crystal & symmetry & theory & remark & result & measured \\
\hline
BaPd(IO$_3$)$_4$ & P1 & r²SCAN+D3 & - & mean atomic volume 16 Å³ per atom & volume = 16.60 Å³/atom (293 K, diffraction) \\
ScSI & Pmmn & DFT-r2SCAN & - & mean atomic volume 31 Å³ per atom & - \\
EuIrGe$_3$ (europium iridium germanide) & I4mm & B3LYP & - & formation energy -0.6 eV per atom & - \\
SmAlO$_3$ perovskite & - & rVV10 & - & incompressibility 180 GPa & bulk modulus = 198 GPa (orthorhombic perovskite, Brillouin scattering) \\
tetragonal Pb$_3$O$_4$ & - & PBE0 & - & formation energy -1.0 eV per atom & formation enthalpy = -734.7 kJ/mol (tetragonal, 298 K) \\
rock-salt EuTe & - & r²SCANh & - & cell length a 6.611 angstrom & a = 6.57 Å (rock-salt) \\
ε-FeSi & P213 & r²SCAN+D4 & without LO-TO splitting & ω$_{max}$(Γ) 490 cm-1 & highest zone-centre phonon = 436 cm⁻¹ (cubic B20, Raman scattering) \\
MnAl2O4 spinel & Fd-3m & r²SCANh & - & modulus of elasticity in shear (isotropic) 85.4 GPa; polycrystalline Young's modulus E 225 GPa; orientation-averaged Poisson's ratio 0.318; elastic constant C$_{11}$ 283 GPa; elastic constant C$_{12}$ 168 GPa; elastic constant C$_{13}$ 168 GPa & shear modulus = 88.7 GPa (single crystal, Brillouin scattering), C11 = 271.3 GPa (single crystal, Brillouin scattering), C12 = 164.8 GPa (single crystal, Brillouin scattering) \\
Nb$_3$Se$_5$Cl$_7$ & P2$_1$/m & DFT-r2SCAN & - & cell length a 8.030 angstrom; lattice parameter c 8.349 angstrom; β 108.33 ° & - \\
CdSnP$_2$ chalcopyrite & - & DFT-r2SCAN & - & mean atomic volume 26 Å³ per atom & - \\
Nb-Ir compound NbIr & P4/mmm & vdW-DF-cx & - & formation energy -0.5 eV per atom & - \\
B2 TlCl & - & revTPSS & - & incompressibility 27 GPa & bulk modulus = 23.56 GPa (cubic) \\
hexagonal Na3Sb & P63/mmc & vdW-DF3-opt2 & - & formation energy -0.5 eV per atom & formation enthalpy = -197.5 kJ/mol (298 K) \\
CsCl-type TlBr & Pm-3m & DFT-HSE06 & - & high-frequency dielectric constant ε$_∞$ 5.14 & electronic permittivity = 5.64 (low temperature) \\
rock-salt PbSe & Fm$\bar{3}$m & DFT-HSE06 & - & high-frequency dielectric constant ε$_∞$ 16.2 & electronic permittivity = 22.9 (298 K) \\
filled skutterudite CeFe4P12 & - & r²SCAN+D3 & - & net spin moment 0.0 μB per atom & - \\